Calculated properties

PBE run on lanthanum yttrium sulfide [P3m1, no. 156] finished: lattice constant a = 4.523 Å, lattice constant c = 7.111 Å, density = 4.271 g/cm³, mean distance to the nearest neighbour = 2.795 Å, shortest distance from S to its first shell of neighbours = 2.685 Å, longest distance from S to its first shell of neighbours = 3.712 Å
r2SCAN run on Ti2Ta3C5 [C2/m, no. 12] finished: lattice constant a = 9.871 Å, lattice constant b = 4.424 Å, lattice constant c = 6.979 Å, density = 10.76 g/cm³, mean distance to the nearest neighbour = 2.186 Å, β of the conventional cell = 135.0 °
PBE run on HfWSe5 [Pmn21, no. 31], at p = 2.5 GPa finished: lattice constant a = 4.870 Å, lattice constant b = 5.062 Å, lattice constant c = 16.65 Å, density = 6.126 g/cm³, mean distance to the nearest neighbour = 2.437 Å
PBEsol run on Pb6S5Se [C2/m, no. 12], (100) in-plane biaxial strain of +3% finished: lattice constant a = 13.05 Å, lattice constant b = 6.114 Å, lattice constant c = 8.651 Å, density = 7.559 g/cm³, mean distance to the nearest neighbour = 2.962 Å, shortest distance from S to its first shell of neighbours = 2.941 Å
PBEsol run on Sc4Al3N7 [Immm, no. 71], (001) in-plane biaxial strain of -2.4% finished: lattice constant a = 2.950 Å, lattice constant b = 4.262 Å, lattice constant c = 21.47 Å, density = 4.415 g/cm³, mean distance to the nearest neighbour = 2.079 Å, shortest distance from Al to its first shell of neighbours = 2.008 Å
PBEsol run on Al2AsSb [P-4m2, no. 115] finished: lattice constant a = 4.188 Å, lattice constant c = 5.931 Å, density = 4.000 g/cm³, mean distance to the nearest neighbour = 2.535 Å
PBE+U run on MnFeSiO4 [P212121, no. 19] finished: lattice constant a = 4.934 Å, lattice constant b = 6.252 Å, lattice constant c = 10.61 Å
PBE run on PbFe2SnO6 [R3, no. 146] finished: lattice constant a = 5.460 Å, lattice constant c = 14.40 Å, density = 7.150 g/cm³, mean distance to the nearest neighbour = 2.023 Å, shortest distance from Pb to its first shell of neighbours = 2.453 Å, longest distance from Pb to its first shell of neighbours = 2.620 Å
PBE run on Mn5B2P [I4/mcm, no. 140] finished: lattice constant a = 5.505 Å, lattice constant c = 10.28 Å; vs experiment: a = 5.54, c = 10.49 Å (powder)
LDA run on LuIn2Bi2As [P-6m2, no. 187], at p = 0.5 GPa finished: lattice constant a = 4.671 Å, lattice constant c = 10.85 Å, density = 7.273 g/cm³, mean distance to the nearest neighbour = 2.725 Å, shortest distance from As to its first shell of neighbours = 2.648 Å, longest distance from As to its first shell of neighbours = 2.697 Å
PBEsol run on Na5Cl4Br [R-3m] finished: lattice constant a = 4.002 Å, lattice constant c = 49.02 Å, density = 2.467 g/cm³, mean distance to the nearest neighbour = 2.820 Å, shortest distance from Na to its first shell of neighbours = 2.809 Å, longest distance from Na to its first shell of neighbours = 2.914 Å
r²SCAN+D3(BJ) run on PHF2 [P212121, no. 19], (001) in-plane biaxial strain of -0.75% finished: lattice constant a = 4.234 Å, lattice constant b = 6.052 Å, lattice constant c = 7.520 Å, density = 2.412 g/cm³, mean distance to the nearest neighbour = 1.507 Å, shortest distance from F to its first shell of neighbours = 1.599 Å
PBE run on CsRbSc2Se4 [C2/m, no. 12], uniaxial [001] strain of -0.5% finished: lattice constant a = 16.40 Å, lattice constant b = 4.070 Å, lattice constant c = 6.999 Å, density = 4.480 g/cm³, mean distance to the nearest neighbour = 2.936 Å, shortest distance from Se to its first shell of neighbours = 2.753 Å
r2SCAN run on beta-salt of tartar, uniaxial [010] strain of +0.5% finished: lattice constant a = 5.590 Å, lattice constant b = 10.10 Å, lattice constant c = 6.725 Å, density = 2.463 g/cm³, mean distance to the nearest neighbour = 1.773 Å, shortest distance from O to its first shell of neighbours = 1.297 Å; vs experiment: unstrained K2CO3 (monoclinic, P21/c): density 2.43 g/cm³ (given as specific gravity)
PBEsol run on InGaO3 [Cm, no. 8], uniaxial [010] strain of +1.5% finished: lattice constant a = 12.13 Å, lattice constant b = 3.227 Å, lattice constant c = 6.418 Å, density = 6.401 g/cm³, mean distance to the nearest neighbour = 1.958 Å, shortest distance from Ga to its first shell of neighbours = 1.883 Å
PBE run on RbK5NiBi5 [Pmmn, no. 59] finished: lattice constant a = 5.626 Å, lattice constant b = 14.81 Å, lattice constant c = 12.14 Å
PBEsol run on CaPbNb2O6 [P4/mmm, no. 123] finished: lattice constant a = 4.002 Å, lattice constant c = 8.038 Å, density = 6.825 g/cm³, mean distance to the nearest neighbour = 2.156 Å
PBE+U run on Eu3FeC3 [P63/m] finished: lattice constant a = 7.785 Å, lattice constant c = 5.266 Å
PBE run on TaSiC2 [P3m1, no. 156] finished: lattice constant a = 3.219 Å, lattice constant c = 22.15 Å, density = 7.789 g/cm³, mean distance to the nearest neighbour = 1.973 Å, shortest distance from C to its first shell of neighbours = 1.927 Å, longest distance from C to its first shell of neighbours = 2.183 Å
PBE+D3(BJ) run on monoclinic indium(II) selenide finished: lattice constant a = 11.85 Å, lattice constant b = 4.127 Å, lattice constant c = 4.504 Å, density = 6.252 g/cm³, mean distance to the nearest neighbour = 2.683 Å, β of the conventional cell = 110.8 °; vs experiment: InSe (phase not stated): density 5.55 g/cm³
r2SCAN run on BaSnS2 [P21/c, no. 14], uniaxial [010] strain of -1% finished: lattice constant a = 6.150 Å, lattice constant b = 12.20 Å, lattice constant c = 6.321 Å, density = 4.511 g/cm³, mean distance to the nearest neighbour = 2.703 Å, shortest distance from Ba to its first shell of neighbours = 3.147 Å; vs experiment: BaSnS2 (monoclinic, P21/c): a = 6.092, b = 12.162, c = 6.246 Å (P21/c setting, powder XRD, on the paper's own axes); unstrained BaSnS2 (monoclinic, P21/c): density 4.65 g/cm³ (calculated from X-ray cell)
r2SCAN run on SnGe5N8 [Pm, no. 6], (001) in-plane biaxial strain of -3.6% finished: lattice constant a = 7.827 Å, lattice constant b = 3.025 Å, lattice constant c = 8.279 Å, density = 5.674 g/cm³, mean distance to the nearest neighbour = 1.831 Å, shortest distance from Sn to its first shell of neighbours = 1.963 Å
PBE+U run on Na3Cr3VO8 [C2/m, no. 12] finished: lattice constant a = 10.35 Å, lattice constant b = 6.045 Å, lattice constant c = 6.486 Å, β of the conventional cell = 122.2 °
PBE run on Ba2ZrTiO6 [Fm-3m, no. 225], at p = 20 GPa finished: lattice constant a = 7.966 Å, density = 6.697 g/cm³, mean distance to the nearest neighbour = 2.121 Å, shortest distance from Zr to its first shell of neighbours = 2.050 Å, longest distance from Zr to its first shell of neighbours = 2.050 Å, change in volume = -9.695 %